Formula & Space group & System & Theory & Remark & Result & experimental value \\
\hline
Mg3Zn2Se5 & #166 & - & r2SCAN+D3(BJ)-ATM & - & V/N 19.5 Å^3/atom & - \\
TaCoAl & #74 & - & r2SCAN & - & near-Fermi-level density of states (DOS, window half-width ≈ 0.2 eV) 1.013 states/eV per atom & - \\
Sr2Ga3Al & P-6m2 & - & r2SCAN & - & bulk resistivity at room temperature 31.2 uOhm cm & - \\
Sc4LiCu & #65 & - & HSE06 & - & near-Fermi-level density of states (DOS, window half-width ≈ 0.2 eV) 0.723 states/eV per atom; spin polarization near the Fermi level 21.38 %; largest on-site spin moment 0.417 μB & - \\
LaGa2Si2 & #164 & - & r2SCAN & - & product of resistivity and electron mean free path along the c direction 38.80 10⁻¹⁶ Ω m² & - \\
RuPdP & P4/nmm & - & MACE-MPA-0 (machine-learned potential) & - & V/N 14.5 Å^3/atom & - \\
LaNiBi & #216 & - & HSE06 & - & ΔHf -0.87 eV per atom & - \\
Al3AsSb2 & #156 & at 0.5 GPa & r2SCAN & - & relative volume change -0.813 % & - \\
Sc2InN3 & #164 & -3.6% biaxial strain in the (0001) plane, other dimensions held & LDA & - & theoretical bandgap 0.68 eV & - \\
Cs3PS3 & #160 & - & r2SCAN & - & CBM effective mass 0.69 m₀ & - \\
Sn3SiO8 & #115 & at 2.5 GPa & rigid-ion Morse (force field) & - & V/N 12.1 Å^3/atom & - \\
Ti2CoIn & F-43m & - & PBEsol & - & V/N 15.3 Å^3/atom & - \\
Sn7Ge & I-42m & - & r2SCAN & - & V/N 26.5 Å^3/atom & - \\
Sc4In3N7 & R3m & - & r2SCAN & - & unit-cell parameter a 3.240 angstrom; c lattice constant 55.00 angstrom; ρ_calc 6.199 g/cc; average nearest-neighbor distance ⟨dNN⟩ 2.272 angstrom & - \\
PtCo3Si4 & #146 & - & PBEsol & - & V/N 11.5 Å^3/atom & - \\
Cu2Al3 & #164 & +2% uniaxial strain along [11-20], other dimensions held & r2SCAN & - & lowest Γ-point phonon frequency excluding acoustic modes (imaginary reported as negative) 115.5 cm⁻¹ & - \\
Te2As2Se & R-3m & - & r2SCANh & - & theoretical minimum direct band gap 0.968 eV & - \\
BaRh2GeP & I4mm & - & PET-OMAD-S (machine-learned potential) & - & V/N 20.1 Å^3/atom & - \\
Cs4BeBi2 & R-3m & - & PBEsol & doubtful & mean high-frequency relative permittivity 5.617; mean long-wavelength refractive index 2.370 & - \\
Pt3Ni2Au & #123 & at 7.5 GPa & HSE06 & - & near-Fermi-level density of states (DOS, window half-width ≈ 0.2 eV) 0.357 states/eV per atom; spin polarization near the Fermi level -27.88 %; largest on-site spin moment 1.291 μB & - \\
Ni3N & P6322 & +2.4% biaxial strain in the (10-10) plane & PBEsol & - & theoretical bandgap 0.00 eV & - \\
YFe2GeSi & #107 & - & r2SCAN+SOC & doubtful: the cells may be in different spin or electronic states, so their differences needn't come from the stated change & net magnetization 0.33 μB per atom & - \\
Ge2SiN4 & R3m & - & r2SCAN & without LO-TO splitting & highest phonon wavenumber at q = 0 (without LO–TO splitting) 908 cm⁻¹ & - \\
ZrNbGe2Sb2 & #99 & - & PBEsol & - & lowest Γ-point phonon frequency excluding acoustic modes (imaginary reported as negative) 103.9 cm⁻¹ & - \\
Rb2ThPbS4 & #10 & - & HSE06 & - & theoretical bandgap 2.62 eV & - \\
Ga2Zn & #12 & - & LDA & doubtful: it includes the strain energy of another functional's geometry & ΔHf 0.05 eV per atom & - \\
Al5PAsSb3 & #44 & at 3 GPa & evGW0@r2SCAN & - & theoretical minimum direct band gap 1.668 eV & - \\
Fe3Ni3Zn2C2 & #69 & - & TM & - & near-Fermi-level density of states (DOS, window half-width ≈ 0.4 eV) 0.683 states/eV per atom; spin polarization near the Fermi level -5.47 %; largest on-site spin moment 1.935 μB & - \\
YFeAl2 & #63 & - & PET-OMat-S (machine-learned potential) & - & Hill-averaged shear modulus GH 38.27 GPa; isotropic Young's modulus in the Voigt–Reuss–Hill (VRH) scheme 99.53 GPa; VRH Poisson's ratio 0.300; polycrystalline longitudinal elastic wave velocity vl 5.384 km s⁻¹; transverse sound velocity vt of the polycrystalline aggregate 2.877 km s⁻¹; Debye temperature derived from elastic moduli 366.2 K & - \\
CsBrF2 & #58 & at 8 GPa & r2SCAN & - & mean high-frequency relative permittivity 2.907; mean long-wavelength refractive index 1.705 & - \\
rock-salt AgCl & Fm-3m & -1.6% uniaxial strain along [111] & PBEsol & - & V/N 20.2 Å^3/atom & unstrained AgCl (Fm-3m): volume 21.33 Å³/atom (diffraction) \\
MgScNi & #107 & - & HSE06 & - & theoretical bandgap 0.00 eV & - \\